Calculated properties

SCAN+rVV10 predicts that tetragonal PtS (space group P4₂/mmc) has a V/N of 18.1 Å³/atom. Measurements on it find a volume of 18.36 Å³/atom (diffraction).
PET-OMAD-S (machine-learned potential) predicts that cubic MgCuSn (space group F4̄3m) has a bulk modulus K of 67 GPa.
TPSS gives Zr3ScIn2Al2 (space group I4mm) an electronic density of states near the Fermi level (within about 0.4 eV) of 0.751 states/eV per atom.
GW (G₀W₀@PBE) predicts that rhombohedral H₄PbNCl₃ (space group R3) has a computed bandgap energy of 4.33 eV.
HSE06 gives CaSiSeO6 (space group P312) (remark: doubtful) a hole conductivity effective mass (directional harmonic mean) of 5.108 m_e.
PET-OMAD-S (machine-learned potential) gives hexagonal Zr₂Zn₂GaSn (space group P6̄m2) a formation energy per atom of -0.43 eV per atom.
PBEsol gives orthorhombic Al₄NP₂As (space group Pmm2) (remark: doubtful) an average high-frequency dielectric constant of 9.048 and a n_∞ (orientational average) of 3.008.
r2SCAN predicts that Sc3S4 (space group I4/mmm) (+1.6% biaxial strain in the (100) plane, other dimensions held) has a mean nearest-neighbor separation of 2.584 Å, a shortest center-to-vertex distance in the S coordination polyhedron of 2.571 Å and a maximum distance from S to its first-shell neighbors of 2.634 Å.